Q: What does LDA give for HfZrTiN3 (P3m1, no. 156)?
A: The ΔH_f is -2.16 eV/atom.

Task: estimate the PBE+D3 result for the (11-20) face of InAlO3 (R3c, no. 161) (7.7 Å thick).
Answer: CBM depth below vacuum 4.72 eV

Q: What does r2SCAN give for jacutingaite (Pt2HgSe3)?
A: The electronic DOS in a window of about ±0.4 eV centered on the Fermi energy is 0.177 states/eV per atom.

Q: What does MACE-MPA-0 (machine-learned potential) give for the (110) surface of tetragonal SiS2 (I-42d) (7.6 Å film)?
A: The surface energy σ is 0.48 J m-2.

Q: What does MACE-MPA-0 (machine-learned potential) give for La4Si3O12 (R-3m, no. 166)?
A: The ΔH_f is -3.20 eV/atom.

Q: What does r2SCAN give for CaCdPb (P-62m, no. 189)?
A: The electronic DOS in a window of about ±0.4 eV centered on the Fermi energy is 0.173 states/eV per atom.

Task: estimate the PBEsol result for a film, in (110) orientation, of indium(III) antimonide (InSb) (thickness ≈ 9 Å, P substituted for the outermost Sb).
Answer: CBM depth below vacuum 4.34 eV

Task: estimate the PBEsol result for an Au_Mg center in ordered Mg0.5Zn0.5Cl2 (P-4m2, no. 115) (1 in every 4 substituted).
Answer: net spin magnetization integrated over the cell 1 μB and max. atomic spin moment m_s 0.416 μB

Q: What does PBE+D3(BJ) give for TaVW2O11 (R3m, no. 160)?
A: The volumetric mass density is 5.720 g/cc, the average nearest-neighbour interatomic distance is 1.796 Å, the lattice parameter a is 5.567 Å, the unit cell dimension c is 25.16 Å and the mean interatomic distance between tungsten and its 4 nearest neighbouring atoms is 1.791 Å.

Task: estimate the PBEsol result for an isolated sheet of ordered WTe1.5S0.5.
Answer: valence band maximum below the vacuum level 4.83 eV

Task: estimate the vdW-DF-cx result for the (111) surface of Cu2O (Pn-3m) (5.0 Å film).
Answer: CBM depth below vacuum 4.64 eV
In the lab, Cu2O (Pn-3m) shows an electron affinity of 3.1 eV (approximate value).

Task: estimate the PBEsol result for a Si_Ge center (3-fold site) in Cr3Ge2 (P-6m2, no. 187) (1 in every 12 substituted).
Answer: electronic DOS in a window of about ±0.4 eV centered on the Fermi energy 0.783 states/eV per atom

Q: What does SevenNet-l3i5 (machine-learned potential) give for a Vac_Zr[0] center in tetragonal zirconium oxysulfide (relative to the pure elements, supercell of 24 atoms)?
A: The defect formation enthalpy ΔH_f is 8.68 eV.

Q: What does MACE-MPA-0 (machine-learned potential) give for HfGeSi4N8 (Pm, no. 6)?
A: The ΔH_f is -0.96 eV/atom.

Q: What does vdW-DF-cx give for the (100) surface of Ga3AsP2 (Cmc21) (17.5 Å film)?
A: The valence band maximum below the vacuum level is 5.00 eV.

Task: estimate the SCAN result for LaCu2Pt3 (Cmmm, no. 65) (remark: doubtful: it includes the strain energy of another functional's geometry).
Answer: formation energy referenced to the P6/mmm phases of LaCu5 and LaPt5 -140.0 meV/atom

Task: estimate the HSE06 result for Ge2HfSiN4O2 (P1, no. 1).
Answer: calculated E_gap 4.62 eV

Q: What does rev-vdW-DF2 give for a Mo_Te[0] center in ordered W0.5Mo0.5SeTe (P-6m2, no. 187) (simulation box of 24 atoms)?
A: The mean outward NN displacement Δr around the defect is -0.126 Å and the largest displacement of a host atom is 0.127 Å.

Task: estimate the PBEsol result for the (010) face of ordered In0.5Sc0.5N (Pna2_1, no. 33) (3.5 Å thick).
Answer: valence band maximum below the vacuum level 4.54 eV

Task: estimate the PBE result for the (11-20) face of ordered Mg0.5Zn0.5Se (P3m1, no. 156) (6.1 Å thick).
Answer: valence band maximum below the vacuum level 5.94 eV

Q: What does optB88-vdW give for a Vac_Si[0] center in GeSiCSn (R3m, no. 160) (28-atom supercell, -2% in-plane biaxial strain, (0001)-oriented in the ordered crystal's frame, pure-element reservoirs) (remark: doubtful: it includes the strain energy of another functional's geometry)?
A: The defect formation enthalpy ΔH_f is 1.49 eV.

Task: estimate the PBEsol+D3 result for MgO (Fm-3m).
Answer: cell volume per atom 9.2 Å3/atom
Experiment gives it a volume of 9.34 Å³/atom (diffraction).

Q: What does WC give for Zr2RuC (P6_3/mmc, no. 194)?
A: The electronic DOS in a window of about ±0.4 eV centered on the Fermi energy is 0.636 states/eV per atom.

Q: What does r2SCAN+rVV10 give for a Hf_Ti center in H-phase Ti2CS (1 in every 16 substituted)?
A: The electronic DOS in a window of about ±0.4 eV centered on the Fermi energy is 0.303 states/eV per atom.